First-principles data

- V4NiGaC2 in P-6m2: LDA density of states within about 0.2 eV of the Fermi level 0.618 states/eV per atom
- Si2Ge3C in Imm2, +1% biaxial strain in the (001) plane: MS-B86bl density of states within about 0.2 eV of the Fermi level 0.024 states/eV per atom, energy relative to the unstrained cell 2.270 meV/atom, mean in-plane stress, positive in tension 1.993 GPa
- ordered Hf₁.₅Zr₀.₅Sn in #115, -1.5% isotropic strain within the (001) plane: r2SCAN+SOC density of states within about 0.2 eV of the Fermi level 0.633 states/eV per atom, energy relative to the unstrained cell 5.186 meV/atom, mean in-plane stress, positive in tension -2.479 GPa
- ordered W₀.₇₅Mo₀.₂₅ in #65, at the lattice parameters of W₃Cr: HSE06 density of states within about 0.2 eV of the Fermi level 0.348 states/eV per atom, mean Fermi velocity 8.637 10⁵ m/s
- BaCdGaGe2 in I-4m2: rev-vdW-DF2 density of states within about 0.2 eV of the Fermi level 0.362 states/eV per atom
- Al3 Cu2 Ir1 Y3 in #189: r2SCAN density of states within about 0.2 eV of the Fermi level 0.792 states/eV per atom
- NbWSiC3 in P3m1, +0.8% biaxial strain in the (10-10) plane: LDA density of states within about 0.2 eV of the Fermi level 0.458 states/eV per atom, energy relative to the unstrained cell 2.282 meV/atom, mean in-plane stress, positive in tension 3.610 GPa
- Cr2 Ta3 in #139: SCAN density of states within about 0.2 eV of the Fermi level 1.125 states/eV per atom
- Ba1 Cu2 in #191, at the lattice parameters of BaAu₂: mBEEF density of states within about 0.2 eV of the Fermi level 0.379 states/eV per atom, mean Fermi velocity 5.529 10⁵ m/s
- N1 Ti6 in #162, (0001) in-plane biaxial strain of +1.5%, no out-of-plane cell relaxation: MS-PBEl density of states within about 0.2 eV of the Fermi level 0.759 states/eV per atom, energy relative to the unstrained cell 6.813 meV/atom, mean in-plane stress, positive in tension 4.650 GPa
- C1 Ge3 Pb1 Si3 in #38, +0.75% isotropic strain within the (010) plane: PBEsol density of states within about 0.2 eV of the Fermi level 0.276 states/eV per atom, energy relative to the unstrained cell 0.478 meV/atom, mean in-plane stress, positive in tension 0.516 GPa
- Al3 Cu1 in #223: LDA density of states within about 0.2 eV of the Fermi level 0.391 states/eV per atom
- Ba2 Pb1 Si1 Zn2 in #187: LDA density of states within about 0.2 eV of the Fermi level 0.388 states/eV per atom
- ordered PbGe₀.₂₅Sn₀.₇₅ in #35, under uniaxial strain of +2.4% in the [001] direction: LDA density of states within about 0.2 eV of the Fermi level 0.192 states/eV per atom, energy relative to the unstrained cell 1.917 meV/atom, uniaxial stress, positive in tension 0.701 GPa
- AlLa2 in P4/mmm, on the lattice of MgLa2: LDA density of states within about 0.2 eV of the Fermi level 1.155 states/eV per atom
- As1 Mo1 in #194: HSE06 density of states within about 0.2 eV of the Fermi level 0.324 states/eV per atom
- V3Al in P4/mmm: AM05 density of states within about 0.2 eV of the Fermi level 0.729 states/eV per atom, mean Fermi velocity 2.839 10⁵ m/s
- WMoTiC3 in P-6: PBEsol density of states within about 0.2 eV of the Fermi level 0.708 states/eV per atom
- Si2 Ti1 V1 in #71: HSE06 density of states within about 0.2 eV of the Fermi level 0.391 states/eV per atom, mean Fermi velocity 5.937 10⁵ m/s
- L21 NbCo₂Al, (001) in-plane biaxial strain of +1.6%, no out-of-plane cell relaxation: PBEsol density of states within about 0.2 eV of the Fermi level 0.330 states/eV per atom, mean Fermi velocity 3.192 10⁵ m/s, spin polarisation near the Fermi level 65.21 %, largest spin moment on one atom 1.031 μB, energy relative to the unstrained cell 9.243 meV/atom, mean in-plane stress, positive in tension 6.982 GPa; vs experiment: unstrained NbCo2Al (Fm-3m): ordered moment 0.67 μB (for Co)
- NbZr2CN2 in I4mm, on the lattice of HfZr2CN2: PBEsol density of states within about 0.2 eV of the Fermi level 0.321 states/eV per atom, Drude plasma energy (mean over directions) 6.440 eV, Drude plasma energy (in the basal plane) 7.442 eV, Drude plasma energy (along c) 3.696 eV, resistivity times mean free path, ρλ (mean over directions) 9.168 10⁻¹⁶ Ω m², resistivity times mean free path, ρλ (in the basal plane) 7.068 10⁻¹⁶ Ω m²
- Ga1 Hf1 Ta1 in #69: r2SCAN density of states within about 0.2 eV of the Fermi level 0.327 states/eV per atom, Drude plasma energy (mean over directions) 3.172 eV, resistivity times mean free path, ρλ (mean over directions) 25.22 10⁻¹⁶ Ω m²
- SrMgGa4 in P6/mmm: PBEsol+D3 density of states within about 0.2 eV of the Fermi level 0.435 states/eV per atom
- Ge5 Sn1 in #119: r2SCAN+D3(BJ) density of states within about 0.2 eV of the Fermi level 0.013 states/eV per atom